Simulation summary

r2SCAN predicts that AlHf5 (Cmmm, no. 65) has a mass density of 12.12 g cm⁻³, an average nearest-neighbor distance of 3.071 Å, a lattice parameter along the a axis of 4.378 Å, a b-axis length of 13.21 Å, a cell parameter along the c axis of 4.355 Å and an average Hf-site bond length (first coordination sphere) of 3.256 Å. r2SCAN predicts that CoNi3Pd2 (P3m1, no. 156) has a mass density of 10.11 g cm⁻³, an average nearest-neighbor distance of 2.500 Å, a lattice parameter along the a axis of 2.602 Å, a cell parameter along the c axis of 12.55 Å and a mean Pd-site bond distance (CN = 12) of 2.667 Å. r2SCAN gives inverse Heusler Mn2RuSn (F-43m) a mass density of 8.713 g cm⁻³, an average nearest-neighbor distance of 2.733 Å, a lattice parameter along the a axis of 6.311 Å and a mean Ru-site bond distance (CN = 8) of 2.733 Å. r2SCAN predicts that Heusler InNi2Zr (Fm-3m, no. 225) has a mass density of 8.720 g cm⁻³, an average nearest-neighbor distance of 2.714 Å, a lattice parameter along the a axis of 6.269 Å and a mean Zr-site bond distance (CN = 8) of 2.714 Å. Experiment gives it a = 6.288 Å. HSE06 gives Au2CdS3SeSn (Cm, no. 8) a mass density of 6.439 g cm⁻³, an average nearest-neighbor distance of 2.401 Å, a lattice parameter along the a axis of 8.388 Å, a b-axis length of 8.153 Å, a cell parameter along the c axis of 7.266 Å and a lattice parameter β (conventional cell) of 123.8 °. HSE06 predicts that perovskite magnesium metagermanate (Pnma, no. 62) has a mass density of 5.277 g cm⁻³, an average nearest-neighbor distance of 1.915 Å, a lattice parameter along the a axis of 5.119 Å, a b-axis length of 7.217 Å, a cell parameter along the c axis of 4.939 Å and a mean Ge-site bond distance (CN = 6) of 1.894 Å. When MgGeO3 (ilmenite, R-3) is measured, the density is 4.97 g/cm³. r2SCAN gives cesium tellurate (I-42m, no. 121) a mass density of 3.218 g cm⁻³, an average nearest-neighbor distance of 2.158 Å, a lattice parameter along the a axis of 6.996 Å, a cell parameter along the c axis of 9.645 Å and a mean Cs-site bond distance (CN = 4) of 2.993 Å. r2SCAN predicts that ordered Cu2ZnSnSe0.5S3.5 (Pm, no. 6) has a mass density of 4.754 g cm⁻³, an average nearest-neighbor distance of 2.322 Å, a lattice parameter along the a axis of 6.346 Å, a b-axis length of 7.646 Å, a cell parameter along the c axis of 6.664 Å and a lattice parameter β (conventional cell) of 90.01 °. r2SCAN gives AuPt2Y2 (Immm, no. 71) a mass density of 11.95 g cm⁻³, an average nearest-neighbor distance of 2.809 Å, a lattice parameter along the a axis of 4.159 Å, a b-axis length of 6.512 Å, a cell parameter along the c axis of 7.847 Å and a mean Au-site bond distance (CN = 4) of 2.831 Å. r2SCAN predicts that CuZn2Si (Pmm2) has a mass density of 6.764 g cm⁻³, an average nearest-neighbor distance of 2.590 Å, a lattice parameter along the a axis of 2.595 Å, a b-axis length of 4.283 Å, a cell parameter along the c axis of 4.912 Å and a mean Si-site bond distance (CN = 12) of 2.683 Å. r2SCAN predicts that La5Si (Cmmm, no. 65) has a mass density of 6.315 g cm⁻³, an average nearest-neighbor distance of 3.411 Å, a lattice parameter along the a axis of 4.877 Å, a cell parameter along the c axis of 4.850 Å and a mean Si-site bond distance (CN = 12) of 3.444 Å. r2SCAN gives AlAs4GaIn4P2 (Cm, no. 8) a mass density of 4.950 g cm⁻³, an average nearest-neighbor distance of 2.511 Å, a lattice parameter along the a axis of 21.69 Å, a b-axis length of 4.171 Å, a cell parameter along the c axis of 7.215 Å and a lattice parameter β (conventional cell) of 109.4 °. r2SCAN gives Al7AsP3Sb3 (R3m, no. 160) a mass density of 3.497 g cm⁻³, an average nearest-neighbor distance of 2.462 Å, a lattice parameter along the a axis of 4.101 Å, a cell parameter along the c axis of 70.63 Å and a mean Al-site bond distance (CN = 4) of 2.518 Å. r2SCAN gives AsCaMgN3 (P2_1, no. 4) a mass density of 3.745 g cm⁻³, an average nearest-neighbor distance of 1.920 Å, a lattice parameter along the a axis of 6.004 Å, a b-axis length of 5.114 Å, a cell parameter along the c axis of 6.028 Å and a lattice parameter β (conventional cell) of 119.7 °. HSE06 predicts that Cl6K2RbSc (R-3, no. 148) has a mass density of 2.132 g cm⁻³, an average nearest-neighbor distance of 2.709 Å, a lattice parameter along the a axis of 7.872 Å, a cell parameter along the c axis of 18.35 Å, a mean bond length at the K site for 6-fold coordination of 3.212 Å and a mean bond length at the Rb site for 6-fold coordination of 3.268 Å. r2SCAN predicts that Al2AuCuO4 (P-6m2, no. 187) has a mass density of 7.462 g cm⁻³, an average nearest-neighbor distance of 1.917 Å, a lattice parameter along the a axis of 2.875 Å, a cell parameter along the c axis of 11.76 Å and a mean Al-site bond distance (CN = 6) of 1.914 Å. r2SCAN gives AgHgMg2Zn2 (C2/m, no. 12) a mass density of 7.425 g cm⁻³, an average nearest-neighbor distance of 2.783 Å, a lattice parameter along the a axis of 9.264 Å, a b-axis length of 5.178 Å, a cell parameter along the c axis of 5.573 Å and a lattice parameter β (conventional cell) of 125.3 °. r2SCAN predicts that fluorite-type CoSi2 (Fm-3m) (+2% biaxial strain in the (001) plane) has a mass density of 5.006 g cm⁻³, an average nearest-neighbor distance of 2.316 Å, a min. Co–1NN distance of 2.316 Å, a longest center-to-vertex distance in the Co coordination polyhedron of 2.316 Å and an εzz (z normal to the (001) plane) of -2.220 %. In experiments on unstrained CoSi2 (cubic, Fm-3m), the density is 5 g/cm³. r²SCAN+rVV10 gives BiNbO6Pb2 (R3, no. 146) a mass density of 8.609 g cm⁻³, an average nearest-neighbor distance of 2.121 Å, a lattice parameter along the a axis of 5.933 Å, a cell parameter along the c axis of 15.42 Å and a mean Pb-site bond distance (CN = 3) of 2.409 Å. r2SCAN gives Br5Cd2ClSr (Cm, no. 8) a mass density of 4.234 g cm⁻³, an average nearest-neighbor distance of 2.773 Å, a b-axis length of 4.173 Å, a cell parameter along the c axis of 8.248 Å, a lattice parameter β (conventional cell) of 100.6 ° and a mean Cd-site bond distance (CN = 7) of 2.967 Å. r2SCAN predicts that P2SZr2 (I4/mmm, no. 139) has a mass density of 3.002 g cm⁻³, an average nearest-neighbor distance of 2.464 Å, a lattice parameter along the a axis of 4.959 Å, a cell parameter along the c axis of 12.43 Å and a mean P-site bond distance (CN = 4) of 2.583 Å. r2SCAN predicts that cubic strontium fluoride (Fm-3m, no. 225) has a mass density of 4.297 g cm⁻³, an average nearest-neighbor distance of 2.507 Å, a lattice parameter along the a axis of 5.791 Å and a mean bond length at the Sr site for 8-fold coordination of 2.507 Å. In experiments on it, the density is 4.18 g/cm³ (CaF2 type) and a = 5.78 Å. HSE06 gives copper nitride (Pm-3m, no. 221) (+2.25% biaxial strain in the (001) plane) a mass density of 5.896 g cm⁻³, an average nearest-neighbor distance of 1.921 Å, a min. N–1NN distance of 1.891 Å, a longest center-to-vertex distance in the N coordination polyhedron of 1.952 Å and an εzz (z normal to the (001) plane) of -0.964 %. As measured, unstrained Cu3N (D0_9, Pm-3m) has a density of 5.84 g/cm³. PBEsol gives Au2GaSnSr (Imm2, no. 44) a mass density of 9.906 g cm⁻³, an average nearest-neighbor distance of 2.731 Å, a lattice parameter along the a axis of 4.335 Å, a b-axis length of 4.396 Å, a cell parameter along the c axis of 11.79 Å and an average Au-site bond length (first coordination sphere) of 2.882 Å. r2SCAN gives Al2As6BGaIn2 (Cm, no. 8) a mass density of 4.928 g cm⁻³, an average nearest-neighbor distance of 2.360 Å, a lattice parameter along the a axis of 20.93 Å, a b-axis length of 3.977 Å, a cell parameter along the c axis of 6.586 Å and a lattice parameter β (conventional cell) of 90.09 °. PBEsol gives Ag3Au4 (I4/mmm, no. 139) a mass density of 15.68 g cm⁻³, an average nearest-neighbor distance of 2.868 Å, a lattice parameter along the a axis of 2.870 Å, a cell parameter along the c axis of 28.58 Å and an average Ag-site bond length (first coordination sphere) of 2.931 Å. r2SCAN predicts that AsCsGaH (P3m1, no. 156) has a mass density of 4.705 g cm⁻³, an average nearest-neighbor distance of 2.136 Å, a lattice parameter along the a axis of 4.138 Å, a cell parameter along the c axis of 6.628 Å and a mean As-site bond distance (CN = 3) of 2.513 Å. r2SCAN gives C7PbSi6 (I-4m2, no. 119) a mass density of 4.837 g cm⁻³, an average nearest-neighbor distance of 1.920 Å, a lattice parameter along the a axis of 3.159 Å, a cell parameter along the c axis of 31.63 Å and a mean Pb-site bond distance (CN = 4) of 2.206 Å. HSE06 predicts that tetragonal strontium magnesium molybdate has a mass density of 5.313 g cm⁻³, an average nearest-neighbor distance of 2.058 Å, a lattice parameter along the a axis of 5.552 Å, a cell parameter along the c axis of 7.939 Å and a mean Mg-site bond distance (CN = 6) of 2.065 Å. Experimentally, it has a = 5.571, c = 7.923 Å (298 K, neutron powder diffraction). r2SCAN predicts that AuMn2Zn (I-4m2) (remark: not the ground state) has a mass density of 10.04 g cm⁻³, an average nearest-neighbor distance of 2.752 Å, a lattice parameter along the a axis of 3.893 Å, a cell parameter along the c axis of 8.125 Å and a mean Mn-site bond distance (CN = 12) of 2.793 Å. r2SCAN predicts that Al5Cu2Ru3 (P2/m, no. 10) has a mass density of 7.149 g cm⁻³, an average nearest-neighbor distance of 2.546 Å, a lattice parameter along the a axis of 6.489 Å, a b-axis length of 3.049 Å, a cell parameter along the c axis of 6.643 Å and a lattice parameter β (conventional cell) of 92.54 °. r2SCAN predicts that Ba2NbS2Se2 (I4/mmm, no. 139) has a mass density of 5.086 g cm⁻³, an average nearest-neighbor distance of 2.735 Å, a lattice parameter along the a axis of 4.831 Å, a cell parameter along the c axis of 16.50 Å and a mean Nb-site bond distance (CN = 6) of 2.510 Å.